crystal	symmetry	case	theory	remark	result	measured
InLiO	C2/m, #12	at 2 GPa	PBE	-	density of states N(E) averaged over approximately E_F ± 0.4 eV 0.134 states/eV per atom	-
Mo3NbS8	P-6m2, #187	-	r2SCAN+D3(BJ)-ATM	-	density of states N(E) averaged over approximately E_F ± 0.4 eV 0.183 states/eV per atom	-
δ-MoN	P63mc	-	PBEsol	-	density of states N(E) averaged over approximately E_F ± 0.4 eV 0.398 states/eV per atom	-
IrRuNi6Si8	Pm	-	PBE	-	density of states N(E) averaged over approximately E_F ± 0.4 eV 0.317 states/eV per atom	-
Ni2GeSi	P2_1/m, #11	+1% biaxial strain in the (001) plane	PBEsol	-	density of states N(E) averaged over approximately E_F ± 0.4 eV 0.281 states/eV per atom; E(ε) − E(0) 1.969 meV atom⁻¹; average in-plane stress (σ_xx + σ_yy)/2 (tensile > 0) 2.748 GPa	-
HfTi6C7	R-3m, #166	-	BLYP	-	density of states N(E) averaged over approximately E_F ± 0.4 eV 0.161 states/eV per atom	-
WMo3N4	P6_3mc, #186	at 7.5 GPa	AM05	-	density of states N(E) averaged over approximately E_F ± 0.4 eV 0.388 states/eV per atom	-
Mg3Cu2O4Cl2	I4/mmm	at 12 GPa	PBEsol	-	density of states N(E) averaged over approximately E_F ± 0.4 eV 0.144 states/eV per atom	-
Fe3Co4Ni2Si3	P-3m1	+2% biaxial strain in the (0001) plane	PBE	-	density of states N(E) averaged over approximately E_F ± 0.4 eV 0.857 states/eV per atom; spin polarisation of the electronic states near the Fermi level -50.36 %; largest on-site spin moment 2.805 μB; E(ε) − E(0) 7.641 meV atom⁻¹; average in-plane stress (σ_xx + σ_yy)/2 (tensile > 0) 5.996 GPa	-
Hf4SSe6Te	P3m1, #156	-	LDA (VWN)	-	density of states N(E) averaged over approximately E_F ± 0.4 eV 0.156 states/eV per atom	-
Nb7Co6	R-3m	+4.5% biaxial strain in the (0001) plane, other dimensions held	PBE	-	density of states N(E) averaged over approximately E_F ± 0.4 eV 1.230 states/eV per atom; E(ε) − E(0) 74.54 meV atom⁻¹; average in-plane stress (σ_xx + σ_yy)/2 (tensile > 0) 17.23 GPa	-
BaSr2Nb3O9	P-3m1, #164	-	WC	-	density of states N(E) averaged over approximately E_F ± 0.4 eV 0.245 states/eV per atom	-
WZr3Te8	P-6m2	-	rVV10	-	density of states N(E) averaged over approximately E_F ± 0.4 eV 0.436 states/eV per atom	-
Li13Sn5	P-3m1, #164	at 9 GPa	r2SCAN+D3(BJ)-ATM	-	density of states N(E) averaged over approximately E_F ± 0.4 eV 0.153 states/eV per atom	-
HfNbAlC	P-6m2, #187	P-6m2 order with 33% unlike pairs	PBE	-	density of states N(E) averaged over approximately E_F ± 0.4 eV 0.324 states/eV per atom	-
Mn2SnSi	P-6m2	-	LDA	doubtful	density of states N(E) averaged over approximately E_F ± 0.4 eV 0.833 states/eV per atom; spin polarisation of the electronic states near the Fermi level 27.88 %	-
Nb4NiSi	P4/mcc, #124	-	r²SCAN	-	density of states N(E) averaged over approximately E_F ± 0.4 eV 0.818 states/eV per atom	-
Sr2NiWO6	P4/mbm, #127	-	PBEsol	doubtful: the average over energy may be far from the value at the Fermi level itself, and can even change the other way	density of states N(E) averaged over approximately E_F ± 0.4 eV 0.266 states/eV per atom	-
Ru2P	Pnma, #62	-	AM05	-	density of states N(E) averaged over approximately E_F ± 0.4 eV 0.899 states/eV per atom	-
Nb2WCrN4	Fmm2, #42	-	LAK	-	density of states N(E) averaged over approximately E_F ± 0.4 eV 0.228 states/eV per atom; spin polarisation of the electronic states near the Fermi level 65.49 %; largest on-site spin moment 2.370 μB	-
GaB5N4P2	Amm2, #38	-	GFN1-xTB (tight binding)	doubtful: it relaxed to a cell whose proportions differ from the given one's by over 8%	density of states N(E) averaged over approximately E_F ± 0.4 eV 0.228 states/eV per atom	-
HfNbCN	R3m	-	PBEsol	-	density of states N(E) averaged over approximately E_F ± 0.4 eV 0.322 states/eV per atom	-
Mo3ReS4Te4	Pm, #6	at 1 GPa	r2SCAN+D3(BJ)	-	density of states N(E) averaged over approximately E_F ± 0.4 eV 0.308 states/eV per atom	-
In7AlN6Sb2	Pm, #6	-	r²SCAN	-	density of states N(E) averaged over approximately E_F ± 0.4 eV 0.140 states/eV per atom	-
W2MoS9	Cmmm, #65	at 2 GPa	LDA	-	density of states N(E) averaged over approximately E_F ± 0.4 eV 0.623 states/eV per atom	-
CdI2-type FeBr2	P-3m1, #164	-	LDA	-	density of states N(E) averaged over approximately E_F ± 0.4 eV 1.023 states/eV per atom; largest on-site spin moment 3.430 μB	ordered moment 4.2 μB (for Fe, 4.2 K)
VW2N3	R32, #155	+2.4% biaxial strain in the (0001) plane, other dimensions held	LDA	-	density of states N(E) averaged over approximately E_F ± 0.4 eV 0.525 states/eV per atom; E(ε) − E(0) 29.11 meV atom⁻¹; average in-plane stress (σ_xx + σ_yy)/2 (tensile > 0) 19.76 GPa	-
pyrite-type RuO2	-	-	r²SCAN	-	density of states N(E) averaged over approximately E_F ± 0.4 eV 0.465 states/eV per atom; G_Hill 165.4 GPa; Young's modulus (Voigt–Reuss–Hill average) 421.6 GPa; elastic modulus C11 509.0 GPa; elastic modulus C12 213.3 GPa; elastic modulus C44 178.2 GPa	C44 144 GPa (Brillouin scattering)
TiPtS2Se2	P3m1	-	PBE	-	density of states N(E) averaged over approximately E_F ± 0.4 eV 0.256 states/eV per atom	-
Ti2ZrNbGe2Si6	C222, #21	-1.6% biaxial strain in the (010) plane	PBEsol	-	density of states N(E) averaged over approximately E_F ± 0.4 eV 0.300 states/eV per atom; E(ε) − E(0) 7.615 meV atom⁻¹; average in-plane stress (σ_xx + σ_yy)/2 (tensile > 0) -5.344 GPa	-
MnOTe	Imm2, #44	+2% biaxial strain in the (001) plane	PBE	-	density of states N(E) averaged over approximately E_F ± 0.4 eV 0.418 states/eV per atom; largest on-site spin moment 2.837 μB	-
Y2CoAl8	P4/mmm, #123	at 15 GPa	WC	-	density of states N(E) averaged over approximately E_F ± 0.4 eV 0.289 states/eV per atom	-